compound, symmetry, system, theory, result, expt.
CrSbO4, #65, -, r²SCAN+rVV10, formation energy -2.01 eV per atom, -
WBi2O6, #41, no spin, r2SCAN meta-GGA, volume 13.9 Å³ per atom, WBi2O6 (Pca21): volume = 13.55 Å³/atom (diffraction)
CuYTl2Te3, #194, -, r²SCAN+rVV10, density 7.18 g/cm³; cohesive energy 3.73 eV/atom, -
Zr2IrCu, Fm-3m, -, r2SCAN meta-GGA, net magnetic moment 0.00 μB per atom, -
GeI, #164, -, r²SCAN+rVV10, formation energy -0.16 eV per atom, -
Fe2Mn2Si, #19, -, r2SCAN meta-GGA, volume 12.7 Å³ per atom, -
Be3CoTi, #123, -, r2SCAN meta-GGA, largest atomic moment 0.58 μB; magnetisation 0.00 T; size of the spin polarisation at Fermi level 0.0 %; lead of parallel spins over the best other order -6 meV per magnetic atom, -
ReMoNaO6, #129, -, DFT (PBE), density 5.90 g/cm³; energy above competing phases 33 meV/atom; cohesive energy 5.63 eV/atom; states at Fermi level 0.25 per eV per atom, -